MgHfTiO5 in Amm2 | SevenNet-0 (machine-learned potential) | polycrystalline shear modulus in the Voigt-Reuss-Hill approximation: 59.34 GPa | Young's modulus E in the Hill approximation: 157.1 GPa | Voigt-Reuss-Hill Poisson ratio ν_VRH: 0.324 | longitudinal sound velocity vl (polycrystalline): 6.469 km s⁻¹ | isotropic aggregate VS: 3.303 km s⁻¹ | Debye temperature ΘD from the average sound velocity: 473.2 K
ordered Sn0.5Si0.5O2 in F-43m | GGA-PBEsol | polycrystalline shear modulus in the Voigt-Reuss-Hill approximation: 22.69 GPa | Young's modulus E in the Hill approximation: 63.67 GPa | second-order elastic constant C11: 124.3 GPa | second-order elastic constant C12: 101.9 GPa | second-order elastic constant C44: 36.28 GPa
ordered InSb0.75P0.25 in P-43m | r²SCAN | polycrystalline shear modulus in the Voigt-Reuss-Hill approximation: 23.61 GPa | Young's modulus E in the Hill approximation: 60.79 GPa | second-order elastic constant C11: 69.26 GPa | second-order elastic constant C12: 36.83 GPa | second-order elastic constant C44: 30.37 GPa | Voigt-Reuss-Hill Poisson ratio ν_VRH: 0.287
CdZnTe2 in R3m | GGA-PBE | polycrystalline shear modulus in the Voigt-Reuss-Hill approximation: 16.64 GPa | Young's modulus E in the Hill approximation: 43.56 GPa | energy difference ΔE with respect to the P3m1 phase: -5.14 meV per atom | Voigt-Reuss-Hill Poisson ratio ν_VRH: 0.309 | longitudinal sound velocity vl (polycrystalline): 3.337 km s⁻¹
NbSiC2 in P3m1 | PET-OMat-S (machine-learned potential) | polycrystalline shear modulus in the Voigt-Reuss-Hill approximation: 59.07 GPa | Young's modulus E in the Hill approximation: 160.3 GPa | second-order elastic constant C11: 312.6 GPa | second-order elastic constant C12: 107.2 GPa | second-order elastic constant C13: 119.3 GPa | second-order elastic constant C33: 368.4 GPa
SiO2 in P6222 | MACE-MPA-0 (machine-learned potential) (remark: doubtful: the cell is unstable against strain in DFT) | polycrystalline shear modulus in the Voigt-Reuss-Hill approximation: 35.84 GPa | Young's modulus E in the Hill approximation: 99.04 GPa [experiment: shear modulus = 41.5 GPa (high quartz, high-temperature phase), Young's modulus = 99.1 GPa (high quartz, high-temperature phase)]
ordered AlP0.25Sb0.75 in Pmm2 | GGA-PBEsol | polycrystalline shear modulus in the Voigt-Reuss-Hill approximation: 31.86 GPa | Young's modulus E in the Hill approximation: 81.18 GPa | Voigt-Reuss-Hill Poisson ratio ν_VRH: 0.274 | empirically predicted hardness HV: 4.811 GPa | longitudinal sound velocity vl (polycrystalline): 5.122 km s⁻¹
CsCl-type MgGd | MACE-MPA-0 (machine-learned potential) | polycrystalline shear modulus in the Voigt-Reuss-Hill approximation: 24.34 GPa | Young's modulus E in the Hill approximation: 60.75 GPa | second-order elastic constant C11: 54.89 GPa | second-order elastic constant C12: 32.82 GPa | second-order elastic constant C44: 41.02 GPa | Voigt-Reuss-Hill Poisson ratio ν_VRH: 0.248
CoNiAl2 in R3m | EAM (force field) (remark: doubtful: it relaxed to a cell whose proportions differ from the given one's by over 8%) | polycrystalline shear modulus in the Voigt-Reuss-Hill approximation: 36.83 GPa | Young's modulus E in the Hill approximation: 95.40 GPa | second-order elastic constant C11: 126.2 GPa | second-order elastic constant C12: 50.90 GPa | second-order elastic constant C13: 48.01 GPa | second-order elastic constant C33: 154.4 GPa
cubic PbTiO3 | optB88-vdW | polycrystalline shear modulus in the Voigt-Reuss-Hill approximation: 92.76 GPa | Young's modulus E in the Hill approximation: 236.1 GPa | second-order elastic constant C11: 283.5 GPa | second-order elastic constant C12: 118.2 GPa | second-order elastic constant C44: 100.2 GPa [experiment: C11 = 234 GPa (cubic paraelectric, 783 K), C44 = 62 GPa (cubic paraelectric, 783 K); PbTiO3 (P4mm): Young's modulus = 81 GPa (298 K)]
MnFeNi2 in Imm2 | MEAM (force field) | polycrystalline shear modulus in the Voigt-Reuss-Hill approximation: 60.96 GPa | Young's modulus E in the Hill approximation: 163.1 GPa | Voigt-Reuss-Hill Poisson ratio ν_VRH: 0.338 | longitudinal sound velocity vl (polycrystalline): 5.517 km s⁻¹ | isotropic aggregate VS: 2.732 km s⁻¹ | Debye temperature ΘD from the average sound velocity: 403.3 K
MgHg2ZnTe4 in Pmm2 | GGA-PBEsol | polycrystalline shear modulus in the Voigt-Reuss-Hill approximation: 15.03 GPa | Young's modulus E in the Hill approximation: 40.31 GPa | Voigt-Reuss-Hill Poisson ratio ν_VRH: 0.341 | longitudinal sound velocity vl (polycrystalline): 3.124 km s⁻¹ | isotropic aggregate VS: 1.534 km s⁻¹
Ni3Pb2 in R-3m | PET-OMat-S (machine-learned potential) | polycrystalline shear modulus in the Voigt-Reuss-Hill approximation: 36.14 GPa | Young's modulus E in the Hill approximation: 96.06 GPa | second-order elastic constant C11: 148.3 GPa | second-order elastic constant C12: 81.56 GPa | second-order elastic constant C13: 59.66 GPa | second-order elastic constant C33: 146.4 GPa
YInN2 in P4/mmm | PET-MAD-S 1.6 (machine-learned potential) | polycrystalline shear modulus in the Voigt-Reuss-Hill approximation: 107.2 GPa | Young's modulus E in the Hill approximation: 263.2 GPa | second-order elastic constant C11: 321.6 GPa | second-order elastic constant C12: 73.10 GPa | second-order elastic constant C13: 91.17 GPa | second-order elastic constant C33: 297.8 GPa
rock-salt PbTe | GFN1-xTB (tight binding) | polycrystalline shear modulus in the Voigt-Reuss-Hill approximation: 49.36 GPa | Young's modulus E in the Hill approximation: 126.6 GPa | second-order elastic constant C11: 318.7 GPa | second-order elastic constant C12: -13.90 GPa | second-order elastic constant C44: 14.82 GPa | Voigt-Reuss-Hill Poisson ratio ν_VRH: 0.282 [experiment: shear modulus = 22.6 GPa, Young's modulus = 56 GPa (cubic, polycrystal, 293 K), C11 = 104 GPa (ultrasound velocity), C12 = 7.7 GPa (single crystal, 298 K, adiabatic), C44 = 13.22 GPa (single crystal, 300 K), Poisson's ratio = 0.26]
CuAu-I ordered In0.5Ga0.5As | PBE+D3 (remark: doubtful) | polycrystalline shear modulus in the Voigt-Reuss-Hill approximation: 29.58 GPa | Young's modulus E in the Hill approximation: 75.72 GPa | Voigt-Reuss-Hill Poisson ratio ν_VRH: 0.280 | empirically predicted hardness HV: 4.467 GPa | longitudinal sound velocity vl (polycrystalline): 4.280 km s⁻¹ | isotropic aggregate VS: 2.366 km s⁻¹
wurtzite AlSb | LAK | polycrystalline shear modulus in the Voigt-Reuss-Hill approximation: 33.34 GPa | Young's modulus E in the Hill approximation: 82.48 GPa | second-order elastic constant C11: 101.4 GPa | second-order elastic constant C12: 32.62 GPa | second-order elastic constant C13: 21.36 GPa [experiment: AlSb (F-43m): shear modulus = 31.9 GPa, Young's modulus = 83 GPa (polycrystal, 298 K)]
Cs6FeZnCl10 in I-42m | PET-OMat-S (machine-learned potential) | polycrystalline shear modulus in the Voigt-Reuss-Hill approximation: 5.57 GPa | Young's modulus E in the Hill approximation: 14.28 GPa | second-order elastic constant C11: 15.01 GPa | second-order elastic constant C12: 7.41 GPa | second-order elastic constant C13: 9.03 GPa | second-order elastic constant C33: 18.02 GPa
InAl2BAs4 in R3m | PET-MAD-S 1.6 (machine-learned potential) | polycrystalline shear modulus in the Voigt-Reuss-Hill approximation: 38.00 GPa | Young's modulus E in the Hill approximation: 96.76 GPa | second-order elastic constant C11: 118.1 GPa | second-order elastic constant C12: 44.02 GPa | second-order elastic constant C13: 39.25 GPa | second-order elastic constant C33: 163.7 GPa
NbAlN2 in P-6 | SevenNet-l3i5 (machine-learned potential) | polycrystalline shear modulus in the Voigt-Reuss-Hill approximation: 83.43 GPa | Young's modulus E in the Hill approximation: 222.2 GPa | second-order elastic constant C11: 322.9 GPa | second-order elastic constant C12: 179.6 GPa | second-order elastic constant C13: 130.3 GPa | second-order elastic constant C33: 460.6 GPa
B2SbAs in P-4m2 | GGA-PBEsol | polycrystalline shear modulus in the Voigt-Reuss-Hill approximation: 101.6 GPa | Young's modulus E in the Hill approximation: 237.8 GPa | second-order elastic constant C11: 266.7 GPa | second-order elastic constant C12: 23.69 GPa | second-order elastic constant C13: 67.41 GPa
MgHgS2 in P-4m2 | PET-OMat-S (machine-learned potential) | polycrystalline shear modulus in the Voigt-Reuss-Hill approximation: 17.47 GPa | Young's modulus E in the Hill approximation: 47.16 GPa | second-order elastic constant C11: 82.09 GPa | second-order elastic constant C12: 31.39 GPa | second-order elastic constant C13: 45.60 GPa | second-order elastic constant C33: 61.73 GPa
ordered Na0.5Li0.5S in P-3m1 | MACE-MPA-0+D3(BJ) (machine-learned potential) | polycrystalline shear modulus in the Voigt-Reuss-Hill approximation: 11.35 GPa | Young's modulus E in the Hill approximation: 30.58 GPa | maximum phonon frequency at Γ (simulation cell): 444.5 cm^-1 | total-energy difference E − E(ordered P63/mmc): 44.45 meV per atom | Voigt-Reuss-Hill Poisson ratio ν_VRH: 0.347 | longitudinal sound velocity vl (polycrystalline): 4.789 km s⁻¹
Fe2CO in R-3m | PET-OMat-S (machine-learned potential) | polycrystalline shear modulus in the Voigt-Reuss-Hill approximation: 17.61 GPa | Young's modulus E in the Hill approximation: 50.00 GPa | second-order elastic constant C11: 151.3 GPa | second-order elastic constant C12: 79.56 GPa | second-order elastic constant C13: 74.18 GPa | second-order elastic constant C33: 181.6 GPa
Zr3NiSi4 in Pm | SevenNet-0 (machine-learned potential) | polycrystalline shear modulus in the Voigt-Reuss-Hill approximation: 53.23 GPa | Young's modulus E in the Hill approximation: 141.8 GPa | Voigt-Reuss-Hill Poisson ratio ν_VRH: 0.332 | longitudinal sound velocity vl (polycrystalline): 6.230 km s⁻¹ | isotropic aggregate VS: 3.126 km s⁻¹ | Debye temperature ΘD from the average sound velocity: 406.4 K
V3Hf2Ta3C8 in Pm | PET-OMAD-S (machine-learned potential) | polycrystalline shear modulus in the Voigt-Reuss-Hill approximation: 166.7 GPa | Young's modulus E in the Hill approximation: 413.6 GPa
LiLaZrTiO6 in P2/m | GGA-PBE | polycrystalline shear modulus in the Voigt-Reuss-Hill approximation: 93.44 GPa | Young's modulus E in the Hill approximation: 233.3 GPa
Cd4SnSiO8 in F-43m | SevenNet-l3i5 (machine-learned potential) | polycrystalline shear modulus in the Voigt-Reuss-Hill approximation: 32.48 GPa | Young's modulus E in the Hill approximation: 90.05 GPa | second-order elastic constant C11: 167.6 GPa | second-order elastic constant C12: 113.9 GPa | second-order elastic constant C44: 36.89 GPa | Voigt-Reuss-Hill Poisson ratio ν_VRH: 0.386
Cd4SeSTe2 in P4/mmm | PET-OMat-S (machine-learned potential) | polycrystalline shear modulus in the Voigt-Reuss-Hill approximation: 25.40 GPa | Young's modulus E in the Hill approximation: 65.75 GPa | second-order elastic constant C11: 93.62 GPa | second-order elastic constant C12: 32.69 GPa | second-order elastic constant C13: 32.06 GPa | second-order elastic constant C33: 99.13 GPa
CoAu2Ag in C2/m | EAM (force field) | polycrystalline shear modulus in the Voigt-Reuss-Hill approximation: 41.06 GPa | Young's modulus E in the Hill approximation: 113.8 GPa | Voigt-Reuss-Hill Poisson ratio ν_VRH: 0.386 | longitudinal sound velocity vl (polycrystalline): 3.830 km s⁻¹ | isotropic aggregate VS: 1.652 km s⁻¹ | Debye temperature ΘD from the average sound velocity: 223.0 K
TaZr2C2Si in P3m1 | PET-OMat-S (machine-learned potential) | polycrystalline shear modulus in the Voigt-Reuss-Hill approximation: 112.5 GPa | Young's modulus E in the Hill approximation: 280.5 GPa | second-order elastic constant C11: 321.2 GPa | second-order elastic constant C12: 104.7 GPa | second-order elastic constant C13: 127.1 GPa | second-order elastic constant C33: 305.1 GPa
NaAuO in Cmme | GGA-PBEsol | polycrystalline shear modulus in the Voigt-Reuss-Hill approximation: 6.49 GPa | Young's modulus E in the Hill approximation: 18.62 GPa | Voigt-Reuss-Hill Poisson ratio ν_VRH: 0.435 | longitudinal sound velocity vl (polycrystalline): 2.817 km s⁻¹ | isotropic aggregate VS: 0.958 km s⁻¹